Simulation summary

We ran PBEsol+DMFT on the (001) surface of PdCuSn (I4/mmm) (20.3 Å film) and found that its max. long-lived d moment (PM state) is 0.009 μB, its largest instantaneous d-electron local moment is 0.638 μB and its effective mass enhancement is 1.002. When Ru2Ir2Co (R3m) is calculated with r2SCAN, the density of electronic states g(E) within roughly 0.2 eV on either side of the Fermi level is 0.941 states/eV per atom, the spin polarisation of the electronic states near the Fermi level is -12.09 % and the largest single-site spin moment (m$_{max}$) is 1.996 μB. When Mg2CdHgSe4 (I-42m) is calculated with r2SCAN, the formation enthalpy is -1.0 eV/atom. When a neutral lead vacancy defect (VPb) (site 1 of 3) in lead titanium tin oxide Pb$_3$TiSn$_2$O$_9$ (P3m1, #156) (30-site supercell, all Δμ = 0 relative to the elemental phases) is calculated with SevenNet-l3i5 (machine-learned potential), the ΔE$_f$ is 3.9 eV. We ran HSE06 on the (11-20) surface of AgCl (R3m) (6.3 Å film) and found that its electron affinity (EA) is 4.1 eV. As measured, AgCl (Fm-3m) has an electron affinity of 3 eV. When a strontium-on-tantalum substitution (SrTa) in L12 TaRh$_3$ (substitution level 1/8) is calculated with r2SCAN, the lattice parameter a is 3.891 angstrom, the average nearest-neighbor distance at the 12-coordinate dopant site is 2.862 angstrom and the relative change in volume per atom is 2.103 %. When orthorhombic calcium difluoride is calculated with HSE06, the lattice parameter a is 5.972 angstrom, the lattice constant b is 3.609 angstrom, the length of lattice vector c is 7.025 angstrom, the theoretical density is 3.425 g/cm^3, the avg. NN distance r$_{NN}$ is 2.323 angstrom and the avg. distance from F to its 3 NNs is 2.359 angstrom. Experimentally, it has a = 6.018, b = 3.614, c = 7.023 Å (single crystal, single-crystal X-ray diffraction, on the paper's own axes). Experimentally, CaF2 (CaF2 type, Fm-3m) has a density of 3.18 g/cm³. We ran r2SCAN on the (110) facet of tin cobalt germanide SnCoGe (F$\bar{4}$3m, #216) (t$_{film}$ = 6.2 Å) and found that its avg. NN distance r$_{NN}$ is 2.501 angstrom, its film thickness t from the outermost nuclear positions is 4.449 angstrom and its shortest interatomic contact is 2.430 angstrom. When the (010) surface of SnGeSeTe (Cc) (4.2 Å film) is calculated with HISS, the electron affinity (EA) is 3.8 eV. We ran EV93 on a neutral oxygen vacancy defect (VO) (next to 5 Mg and 1 Ni) in magnesium cobalt nickel oxide Mg$_6$CoNiO$_8$ (P4/mmm, #123) (32-site supercell) (remark: doubtful: the moment doesn't fit the electron count, so bands are partly filled on this k-mesh) and found that its total magnetization of the cell is 9.319 μB and its largest single-site spin moment (m$_{max}$) is 2.586 μB. We ran vdW-DF3-opt2 on a 2D sheet of strontium thallium oxide SrTl$_2$O$_2$ (R$\bar{3}$m, #166) (2-layer slab) and found that its electron affinity (EA) is 3.3 eV. When a bismuth-on-phosphorus substitution (BiP) in cubic gallium monophosphide (substitution level 1/16) is calculated with r2SCAN+SOC (remark: doubtful: it includes the strain energy of another functional's geometry), the substitution energy E$_{sub}$ is 1.9 eV. We ran LDA on a zinc-on-aluminum substitution (ZnAl) (site 1 of 5) in ordered In$_{0.125}$Ga$_{0.25}$Al$_{0.625}$As (Cm, #8) (substitution level 1/10) (remark: doubtful: it includes the strain energy of another functional's geometry) and found that its substitution energy E$_{sub}$ is 1.2 eV. We ran r2SCAN+SOC on the calcium germanide Ca$_5$Ge$_3$ (I4/mcm, #140) (remark: doubtful: the average over energy may be far from the value at the Fermi level itself, and can even change the other way) and found that its density of electronic states g(E) within roughly 0.4 eV on either side of the Fermi level is 0.468 states/eV per atom. When a (111)-oriented film of ordered W$_{0.5}$Mo$_{0.5}$ (around 7 angstroms thick, outermost tungsten swapped out for ruthenium) is calculated with r2SCAN, the WF is 4.4 eV. We ran r2SCAN on Si substituting for Ga (site 3 of 7) in InGa7P8 (R3m) (1 in 21) and found that its lattice parameter a is 3.896 angstrom, its length of lattice vector c is 76.13 angstrom, its average nearest-neighbor distance at the 4-coordinate dopant site is 2.283 angstrom and its relative change in volume per atom is -0.304 %. We ran BEEF-vdW on Co$_3$Cu intermetallic (P3m1, #156) (remark: doubtful: it includes the strain energy of another functional's geometry) and found that its formation enthalpy is 0.1 eV/atom. We ran r2SCAN on a neutral cobalt vacancy defect (VCo) in Co$_2$Pt intermetallic (I4/mmm, #139) (27-site supercell) and found that its density of electronic states g(E) within roughly 0.4 eV on either side of the Fermi level is 0.837 states/eV per atom, its spin polarisation of the electronic states near the Fermi level is -61.82 %, its total magnetization of the cell is 35.24 μB and its largest single-site spin moment (m$_{max}$) is 2.043 μB. We ran HSE06 on Th3P4-type Th$_3$Sb$_4$ and found that its calculated widest gap in the density of states around E$_F$ is 0.237 eV and its calculated electronic gap between occupied and empty levels is 0.237 eV. When the (010) surface of In5PAs3Sb (Imm2) (8.7 Å film) is calculated with PBEsol, the IP is 4.7 eV. When the (100) surface of Ti2PdSi2 (P4/mbm) (6.2 Å film) is calculated with PBEsol, the WF is 3.8 eV. When ordered Hf$_{0.5}$Ti$_{0.5}$Te$_3$ (P1, #1) is calculated with r2SCAN+D3(BJ), the density of electronic states g(E) within roughly 0.4 eV on either side of the Fermi level is 0.306 states/eV per atom and the E$_{mix}$ (ref. HfTe$_3$ and TiTe$_3$, both P21/m) is 5.441 meV atom⁻¹. We ran LDA on ZnIn11As10Sb2 (Fmm2) (remark: doubtful) and found that its largest single-site spin moment (m$_{max}$) is 0.001 μB. We ran r2SCAN on the (100) surface of SrScP (P4/nmm) (22.9 Å film) and found that its calculated electronic band gap is 0.0 eV.